Calculated properties

Experimentally, Mg0.4Zn0.6O (alloy, wurtzite, P63mc) has an optical gap of 4.35 eV (film, 298 K, direct-gap plot, excitonic edge, barrier layer, optical transmittance).
Q: What does LDA give for orthorhombic ordered Mg$_{0.4}$Zn$_{0.6}$O (No. 44) (-1% (001) biaxial strain)?
A: The calculated smallest direct gap is 1.576 eV.

Q: What does HSE06 give for trigonal ordered ZnSe$_{0.5}$S$_{0.5}$ (No. 156) (uniaxial [11$\bar{2}$0] strain of -2%)?
A: The calculated VBM–CBM gap is 2.62 eV.

Q: What does PBEsol give for orthorhombic BrF$_{5}$Pb$_{3}$ (No. 36) (pressurized to 4.5 GPa)?
A: The calculated smallest direct gap is 3.643 eV.

Task: estimate the HSE06 result for trigonal ordered Ga$_{0.75}$Al$_{0.25}$P$_{0.75}$As$_{0.25}$ (No. 156).
Answer: calculated VBM–CBM gap 1.78 eV

Q: What does MACE-MPA-0 (machine-learned potential) give for cubic BiLa$_{2}$O$_{6}$Sc (No. 225) (remark: without LO-TO splitting)?
A: The highest-frequency Γ mode without LO–TO splitting is 746 cm⁻¹.

As measured, MoN (P63mc) has a volume of 10.01 Å³/atom (diffraction).
Q: What does PBEsol give for NiAs-type MoN?
A: The mean atomic volume is 9.8 Å³ per atom.

Q: What does PBE+D3(BJ) give for trigonal ordered In$_{0.75}$Ga$_{0.25}$Te$_{0.25}$Se$_{0.75}$ (No. 156) (uniaxial [0001] strain of +2%)?
A: The effective mass of electrons is 0.08 m_0.

Task: estimate the HSE06@PBE result for pyrite P$_{2}$Pt (+1.5% (001) biaxial strain) (remark: doubtful: the step to a band edge, which was taken from another method's bands, may not hold here).
Answer: calculated VBM–CBM gap 1.58 eV

Task: estimate the PBE result for a sheet of NiO (remark: doubtful).
Answer: N(E) within ~0.2 eV of E$_{F}$ 0.599 states/eV per atom

Task: estimate the PBE result for cubic Be$_{4}$GaRe (No. 216) (uniaxial [111] strain of +3%).
Answer: N(E) within ~0.2 eV of E$_{F}$ 0.503 states/eV per atom

Experiment gives Nb2O5 (phase not stated) a formation enthalpy of -1940 kJ/mol (298 K).
Q: What does SevenNet-l3i5 (machine-learned potential) give for orthorhombic Nb$_{2}$O$_{5}$ (No. 55) (remark: doubtful: it relaxed to a cell whose proportions differ from the given one's by over 8%)?
A: The enthalpy of formation is -2.48 eV/atom.

Task: estimate the PBE result for CsInOS (Pmm2).
Answer: cell parameter a 3.661 Å, b 4.146 Å, lattice constant c 7.341 Å, density 4.408 g/cc, average nearest-neighbor distance 2.415 Å and shortest Cs–neighbor distance in the first coordination shell 2.864 Å